r2SCAN+rVV10 run on tetragonal MnTl2GeTe4 [No. 121] finished: volume per atom = 31 A^3/atom; vs measured: volume = 30.70 Å³/atom (175 K, diffraction)
DFT-HSE06 run on ZrSnO4 [P2/c] finished: Young's modulus calculated with HSE06 = 220 GPa, rigidity modulus = 84 GPa, bulk modulus = 192 GPa, minimum shear modulus = 50.0 GPa, minimum lattice thermal conductivity = 1.507 W/(m K)
DFT-r2SCAN run on trigonal Ca2SrBaSi2O8 [No. 147] finished: rigidity modulus = 30 GPa, E-modulus = 79 GPa
DFT-r2SCAN run on monoclinic RbLiMoO4 (lithium rubidium molybdate) [No. 9], (11-3) surface plane finished: γ_surf = 0.4 J m-2
DFT-r2SCAN run on DyV2Ga4 [I4/mmm], (101) surface finished: γ_surf = 1.4 J m-2
DFT-r2SCAN run on LaNiGe3 [Cmmm] finished: heat of formation = -0.6 eV/atom
DFT-r2SCAN run on orthorhombic SiSe (silicon monoselenide) [No. 36] finished: magnetization M = 0.0 μ_B/atom
r2SCAN+rVV10 run on tetragonal Zn2LaPN4 [No. 121] finished: magnetization M = 0.0 μ_B/atom
DFT-PBEsol run on hexagonal YMnO3 (YMO) [No. 185] (remark: the magnetic order is undecided) finished: maximum magnetic moment on an individual atom = 3.00 μ_B, saturation magnetization = 0.00 T, energy change from FM to the most stable non-FM ordering = -81 meV per magnetic atom; vs measured: ordered moment = 2.9 μB (hexagonal, for Mn, 30 K, neutron powder diffraction); YMnO3 (hexagonal, P63cm): saturation moment per atom = 0.04 μB (in a saturating field, average per Mn over oxygen-deficient strained film on Al2O3 with coexisting ferromagnetic and antiferromagnetic regions, SQUID magnetometry)
r2SCAN+rVV10 run on orthorhombic TiAsTe [No. 71] finished: direction-averaged CLTE at room temperature (full QHA with r2SCAN) = 13.6 ×10⁻⁶ K⁻¹, fraction of the positive contribution to thermal expansion canceled by modes with negative Grüneisen parameters at room temperature (r2SCAN) = 0.00 %
DFT-r2SCAN run on tetragonal CdRu2Y3 [No. 123] finished: magnetization M = 0.0 μ_B/atom
DFT-r2SCAN run on tetragonal Pd8Mo [No. 139], (411) surface plane finished: E_vac − E_F = 4.8 eV
derived from r2SCAN and from the RPA on formation and cohesion (on r2SCAN's orbitals) run on monoclinic Nb5TaC6 [No. 12] finished: absolute deviation of the functional's formation energy E_f from the RPA value = 0.033 eV/atom
DFT-HSE06 run on monoclinic Tl2S3 (thallic sulfide) [No. 9] finished: theoretical band-gap energy = 1.8 eV
DFT-r2SCAN run on Zn4MnSe5 [Cm] finished: volume per atom = 23 A^3/atom
r2SCAN+U run on monoclinic Mo3Cr2LiO12 [No. 14] finished: K_0 = 37 GPa